DFT results

MgSc2C2 (P-6m2), +1% biaxial strain in the (0001) plane
functional: AM05
remark: without LO-TO splitting
ω_max(Γ): 589 cm-1

ordered GaSe0.5S0.5 (P-3m1)
functional: LDA
remark: without LO-TO splitting
ω_max(Γ): 345 cm-1
expt.: GaSe0.5S0.5 (alloy, layered hexagonal, P63/mmc): highest zone-centre phonon 340 cm⁻¹ (Raman spectroscopy)

ordered In0.5Ga0.5P (P3m1), +4.5% shear, axes [11-20] and [1-100]
functional: GGA-PBE
remark: without LO-TO splitting
ω_max(Γ): 339 cm-1
expt.: unstrained In0.5Ga0.5P (alloy, F-43m): highest zone-centre phonon 372 cm⁻¹ (infrared transmission)

molybdenum phosphide (P6_3/mmc)
functional: SevenNet-l3i5 (machine-learned potential)
remark: without LO-TO splitting
ω_max(Γ): 404 cm-1
expt.: MoP (P-6m2): highest zone-centre phonon 409 cm⁻¹ (single crystal, Raman at room temperature)

chromium(II) bromide (C2/m), P = 3 GPa
functional: rVV10
remark: not the ground state; without LO-TO splitting
ω_max(Γ): 262 cm-1

CdHgTe3Zn (Imm2)
functional: Stillinger-Weber (force field)
remark: without LO-TO splitting
ω_max(Γ): 258 cm-1

rutile TiO2 (P42/mnm), +3% shear strain between [001] and [100]
functional: GGA-PBEsol
remark: without LO-TO splitting
ω_max(Γ): 794 cm-1
expt.: unstrained TiO2 (rutile, P42/mnm): highest zone-centre phonon 826 cm⁻¹ (B2g, highest Raman-active mode)

ordered Sn0.375Si0.125Ge0.5 (P3m1), -0.5% biaxial strain parallel to (11-20)
functional: GFN1-xTB (tight binding)
remark: without LO-TO splitting
ω_max(Γ): 290 cm-1

ordered Cd0.5Hg0.5S (P-4m2)
functional: Stillinger-Weber (force field)
remark: without LO-TO splitting
ω_max(Γ): 368 cm-1

ordered CdGe0.5Si0.5N2 (Pc)
functional: SevenNet-0 (machine-learned potential)
remark: without LO-TO splitting
ω_max(Γ): 819 cm-1

ordered PbS0.4Se0.2Te0.4 (I4mm)
functional: MACE-MPA-0 (machine-learned potential)
remark: without LO-TO splitting
ω_max(Γ): 238 cm-1

ordered BaCl0.4Br1.6 (P4/n)
functional: PET-MAD-S 1.6 (machine-learned potential)
remark: without LO-TO splitting
ω_max(Γ): 181 cm-1

Ce3Sn (Pm-3m), in the unit cell of La3Sn
functional: GGA-PBE
remark: without LO-TO splitting
ω_max(Γ): 96 cm-1

vanadium dihydride (Fm-3m), in the unit cell of TiH2
functional: CHGNet 0.3.0 (machine-learned potential)
remark: without LO-TO splitting
ω_max(Γ): 460 cm-1

AgAlCu (P3m1), P = 9 GPa
functional: PET-OMat-S (machine-learned potential)
remark: without LO-TO splitting
ω_max(Γ): 313 cm-1

GeMg3Sb6Si2 (P31m)
functional: MACE-MPA-0 (machine-learned potential)
remark: without LO-TO splitting
ω_max(Γ): 328 cm-1